Simulation summary

wurtzite MgO (space group P63mc), +1.6% uniaxial strain along [0001]; DFT-r2SCAN; average volume per atom 11.9 Å3/atom [measured: unstrained MgO (Fm-3m): volume = 9.35 Å³/atom (300 K, diffraction)]
hexagonal Li3Sb (space group P63/mmc, hexagonal); PBE+D3(BJ); hole conductivity effective mass (directional harmonic mean) 0.449 m_0
Cs2AuPBr6 (space group P4/mmm, tetragonal); r²SCAN+D3(BJ); ΔH_f -1.14 eV per atom
Ag2PdH2 (space group I4/mmm, tetragonal); DFT-PBEsol; mass per unit volume 9.849 g/cc; ⟨d_NN⟩ 1.848 Å; length of lattice vector a 3.146 Å; c 11.05 Å; average nearest-neighbor distance at the 5-coordinate Ag site 2.190 Å